DFT results

When TiTaCo6 (space group P4/mmm) is calculated with PET-OMat-S (machine-learned potential), the mean atomic volume is 12 Å3/atom.
We ran PBE+D3(BJ) on SnVS4 (space group P-6m2) and found that its mean atomic volume is 19 Å3/atom.
When Rh2S3 (Pbcn) at ambient pressure is measured, the volume is 15.54 Å³/atom (diffraction). When Rh2S3 (space group R-3c) (at 1.5 GPa) is calculated with vdW-DF, the mean atomic volume is 17 Å3/atom.
We ran PBEsol on LaRu3As2 (space group P6/mmm) (+1.6% biaxial strain in the (0001) plane) and found that its mean atomic volume is 17 Å3/atom.
When As (R-3m) is measured, the volume is 21.52 Å³/atom (299 K, diffraction). When simple cubic As is calculated with PET-OMAD-S (machine-learned potential), the mean atomic volume is 20 Å3/atom.
Measurements on unstrained NbAs (I41md) find a volume of 17.39 Å³/atom (diffraction). When NbAs (space group I41md) (+2% biaxial strain in the (110) plane) is calculated with PW91, the mean atomic volume is 18 Å3/atom.
We ran PBEsol on TiCoPtRu (space group Pmmm) and found that its mean atomic volume is 13 Å3/atom.
When Pb2Hg3S5 (space group I-4m2) is calculated with LDA, the mean atomic volume is 28 Å3/atom.
In the lab, Cu2CoGeS4 (I-42m) shows a volume of 18.35 Å³/atom (diffraction). When stannite Cu2CoGeS4 is calculated with PBEsol (remark: not the ground state), the mean atomic volume is 17 Å3/atom.
We ran EAM (force field) on CoPtNiAl (space group Pmmm) and found that its mean atomic volume is 13 Å3/atom.
When NaHgP (space group P4/nmm) is calculated with MACE-MPA-0 (machine-learned potential), the mean atomic volume is 24 Å3/atom.
When GeWO5 (space group I4mm) (at 4.5 GPa) is calculated with PBEsol, the mean atomic volume is 16 Å3/atom.
We ran PBE on Pr3Fe3Zn8Ga (space group Pm-3m) and found that its mean atomic volume is 19 Å3/atom.
When Te2MoO9 (space group Cmmm) (at 9 GPa) is calculated with PBEsol, the mean atomic volume is 14 Å3/atom.
As measured, Sr2TiO4 (I4/mmm) has a volume of 13.58 Å³/atom (diffraction). When layered perovskite Sr2TiO4 is calculated with PBE, the mean atomic volume is 14 Å3/atom.
When GeHf2O6 (space group C222) is calculated with PBEsol, the mean atomic volume is 22 Å3/atom.